Computed values

With PBEsol, we obtain for Ba2ScTaO6 (space group P4/mmm) a mean atomic volume of 13.9 A^3/atom.
Calculations on Ti6CoPt (space group I4/mmm) with HSE03 yield a DOS near E_F (about ±0.2 eV) of 0.916 states/eV per atom.
Calculations on WMo₂Se₆ (space group P-6m2) (biaxial ε_∥ = +1.5%, (0001) plane) with HSE06+D3 yield an electron band mass of 0.61 m₀.
Calculations on Hg₂ZnSe₃ (space group P-3m1) with PBEsol yield a DOS near E_F (about ±0.2 eV) of 0.445 states/eV per atom.
With PBEsol+DMFT, we obtain for HfMoNb (space group I4mm) a largest long-lived d-shell local moment in the paramagnetic state of 0.146 μB, a largest instantaneous d-shell moment m_inst of 1.738 μB and a quasiparticle mass renormalization of 1.089.
Calculations on Ba4CuO5 (space group I4/m) (on the lattice of Ca4CuO5) with BEEF-vdW yield a magnetization M of 0.10 Bohr magnetons per atom.
Calculations on C₄H₃N₃ (space group Pc) (uniaxial strain ε = +4.5% along [001]) with rVV10 (remark: doubtful) yield a harmonic mean of the directional hole effective masses of 4.635 m₀.
With LDA, we obtain for stannite Cu₂CdSiTe₄ (space group I-42m) ((100) in-plane biaxial strain of -4.5%, no out-of-plane cell relaxation) a strain energy E_s of 49.63 meV atom⁻¹ and a mean in-plane normal stress in the tension-positive convention of -7.210 GPa.
Calculations on bismuth niobate (space group I4₁/amd) with DSH yield a calculated min. direct gap of 5.149 eV. Measurements on BiNbO4 (P-1) find a band gap of 3.36 eV (powder, diffuse reflectance).
With PBEsol, we obtain for Co7Sn (space group Fm-3m) a DOS near E_F (about ±0.2 eV) of 1.323 states/eV per atom, a spin polarization near E_F of -67.68 % and a maximum atom-resolved spin moment of 1.728 μB.
Calculations on La₂InTe (space group Cmcm) with SCAN+rVV10 yield a mean atomic volume of 33.2 A^3/atom.
Calculations on CrB-type vanadium monoboride (space group Cmcm) with r2SCAN yield a longest V bond length in the first coordination shell of 2.320 Å.
Calculations on Sc₆MnTeSe (space group P-62m) with PBEsol yield a formation enthalpy of -0.70 eV per atom.
With TM, we obtain for C40H60N2O6 (space group P-1) a calculated band gap of 1.29 eV. When C40H60N2O6 (P-1) is measured, the optical gap is 1.91 eV (film, optical absorption).
With PET-MAD-S 1.6 (machine-learned potential), we obtain for NbWGaC (space group Pm) a lowest optical-branch frequency at the BZ center (negative for an imaginary mode) of 68.88 cm^-1.
Calculations on MAX-phase Zr₂InN with rVV10 yield a mean atomic volume of 17.9 A^3/atom.